Calculated properties

scandium niobium carbide (ScNbC₂) [No. 166], -2% isotropic strain within the (112̄0) plane by PET-OMat-S (machine-learned potential) => volume 11.5 Å³/atom
delta-VN by GFN1-xTB (tight binding) => volume 8.3 Å³/atom [measured: volume = 8.82 Å³/atom (293 K, diffraction)]
K2NaSbCl6 [Fm-3m] by RPBE => volume 33.6 Å³/atom
yttrium aluminum selenide (YAlSe₃) [No. 167] by SevenNet-l3i5 (machine-learned potential) => volume 23.4 Å³/atom
SnGeBi₄Te₈ [No. 12], -1.5% isotropic strain within the (001) plane by MACE-MPA-0 (machine-learned potential) => volume 32.5 Å³/atom
L12 Pt₃Sn [No. 221] by DFT-PBE => volume 17.0 Å³/atom [measured: volume = 16.00 Å³/atom (diffraction)]
half-Heusler TiCoSb by DFT-PBE => volume 17.2 Å³/atom
CsGeBrI₂ [No. 8] by DFT-PBE => volume 45.4 Å³/atom
alpha-quartz SiO₂, +2% isotropic strain within the (0001) plane by DFT-PBEsol => volume 13.4 Å³/atom [measured: unstrained SiO2 (P3221): volume = 12.54 Å³/atom (diffraction)]
indium gallium aluminum phosphide (InGa₃Al₂P₆) [No. 146], -0.5% [11̄00] uniaxial strain by DFT-PBEsol => volume 21.0 Å³/atom
ordered Zn₀.₂₅Cd₀.₇₅O [No. 215], +2.25% [001] uniaxial strain by MACE-MPA-0 (machine-learned potential) => volume 15.7 Å³/atom
AuCuSn₂ intermetallic [No. 162] by MACE-MPA-0 (machine-learned potential) => volume 21.7 Å³/atom
In₂Al₂As₂SbP [No. 1], ordered, space group P1, 56% unlike pairs by MACE-MPA-0 (machine-learned potential) => volume 26.9 Å³/atom
MnNi3Al2 [I4/mmm], I4/mmm order with 56% unlike pairs by MACE-MPA-0 (machine-learned potential) => volume 12.2 Å³/atom
scandium hafnium nitride (ScHf₄N₅) [No. 87], -2% [110] uniaxial strain by SevenNet-l3i5 (machine-learned potential) => volume 11.5 Å³/atom
ordered SnS₀.₅Se₀.₅ [No. 8] by PET-MAD-S 1.6 (machine-learned potential) (remark: doubtful: it relaxed to a cell whose proportions differ from the given one's by over 8%) => volume 26.8 Å³/atom
ordered Ge₀.₇₅Sn₀.₂₅ [No. 156] by DFT (LDA) => volume 24.9 Å³/atom
rock salt PbSe [No. 225] by DFT-r2SCAN => volume 29.2 Å³/atom [measured: volume = 28.71 Å³/atom (diffraction)]
AgRu intermetallic [No. 59] by MACE-MPA-0 (machine-learned potential) => volume 15.6 Å³/atom
CuBiSCl₂ [No. 63], -1% [100] uniaxial strain by PBE+D3(BJ) => volume 21.2 Å³/atom [measured: unstrained CuBiSCl2 (Cmcm): volume = 21.81 Å³/atom (diffraction)]
α-TiNBr [Pmmn], -4.5% uniaxial strain along [001] by vdW-DF-C09 => volume 17.0 Å³/atom [measured: unstrained TiNBr (Pmmn): volume = 18.26 Å³/atom (diffraction)]
Cs₂LiSbI₆ [No. 225] by DFT-r2SCAN => volume 43.3 Å³/atom
KAg₂PS₄ [No. 121], +2% isotropic strain within the (100) plane by PET-MAD-S 1.6 (machine-learned potential) => volume 23.1 Å³/atom [measured: unstrained KAg2PS4 (I-42m): volume = 22.56 Å³/atom (diffraction)]
Al₃BN₄ [No. 156], under 4 GPa pressure by DFT-PBE => volume 9.4 Å³/atom
cadmium mercury telluride (CdHg₅Te₆) [No. 5], +1% isotropic strain within the (001) plane by DFT-PBE => volume 34.1 Å³/atom
Y2Cr2O3S3 [P-4m2] by DFT-PBEsol => volume 15.7 Å³/atom
Cu [No. 225] by DFT-PBE => volume 12.0 Å³/atom [measured: volume = 11.83 Å³/atom (diffraction)]
In3Al2As3Bi2 [R3m] by PET-OMat-S (machine-learned potential) => volume 31.0 Å³/atom
Ti4GeC3 [P-43m] by PET-OMAD-S (machine-learned potential) => volume 15.0 Å³/atom
Na₃AsS₄ [No. 217] by DFT (LDA) => volume 20.3 Å³/atom
lead germanide (PbGe) [No. 166] by DFT (LDA) => volume 26.2 Å³/atom
ordered Sn₀.₅Si₀.₅O₂ [No. 3], +2% isotropic strain within the (001) plane by SevenNet-0 (machine-learned potential) => volume 16.4 Å³/atom